DFT results

HfWO₅ (I4mm, no. 107), at a pressure of 3 GPa by PBE → theoretical Eg (direct) 1.601 eV
GeBi₂Sb₂Se₇ (P3̄m1, no. 164) by HSE06@PBE (remark: doubtful: the step to a band edge, which was taken from another method's bands, may not hold here) → theoretical Eg (direct) 0.258 eV
anatase-type stannic oxide, uniaxially strained by +1% along [001] by LDA → theoretical Eg (direct) 2.023 eV [measured: unstrained SnO2 (rutile, P42/mnm): band gap 3.8 eV (powder, UV-vis-NIR diffuse reflectance)]
MgZn₇O₈ (Pm, no. 6), under biaxial strain of +1.6% in the (010) plane by PBEsol+D3(BJ) → theoretical Eg (direct) 0.797 eV
cubic perovskite lead metastannate, at a pressure of 3 GPa by GW (G₀W₀@PBE) → theoretical Eg (direct) 3.606 eV [measured: PbSnO3 (Fd-3m) at ambient pressure: band gap 2.8 eV (powder, UV-vis diffuse reflectance)]
Co₂Cl₃Br₃, nanosheet by HSE06 → theoretical Eg (direct) 2.959 eV
KSb2 (C2/m) by HSE06@PBE → theoretical Eg (direct) 1.196 eV
SnGeSb₄Se₈, nanosheet by PBEsol+D3(BJ) (remark: doubtful: the gap is so narrow that the bands may be crossed or inverted) → theoretical Eg (direct) 0.336 eV
LaOH (Fddd, no. 70), at a pressure of 12 GPa by optB88-vdW → theoretical Eg (direct) 2.058 eV
PbCaTiZrO₆ (F4̄3m, no. 216) by LDA+U → theoretical Eg (direct) 2.692 eV
antifluorite Na2S (Fm-3m), +1.6% biaxial strain in the (001) plane by GW (G₀W₀@PBE) → theoretical Eg (direct) 4.048 eV
hexagonal diamond silicon (P6₃/mmc, no. 194) by LAK → theoretical Eg (direct) 1.745 eV [measured: Si (Fd-3m): smallest direct gap 3.5 eV (approximate value)]
coesite (silicon dioxide) (C2/c, no. 15), under biaxial strain of +1.5% in the (001) plane by r²SCAN+D3(BJ) → theoretical Eg (direct) 6.514 eV [measured: unstrained SiO2 (P42/mnm): optical gap 8.75 eV (single crystal, 290 K, optical absorption threshold)]
palmierite-type Ba₃Nb₂O₈, uniaxially strained by +3% along [11̄00] by PW91 → theoretical Eg (direct) 4.743 eV
Ga2BiSb3Te9, sheet by LDA → theoretical Eg (direct) 0.294 eV
SnS2 (I4/m), +1.5% uniaxial strain along [001] by HSE06@PBE → theoretical Eg (direct) 1.023 eV [measured: unstrained SnS2 (CdI2 type, P-3m1): smallest direct gap 2.88 eV (single crystal, forbidden direct transitions, optical absorption)]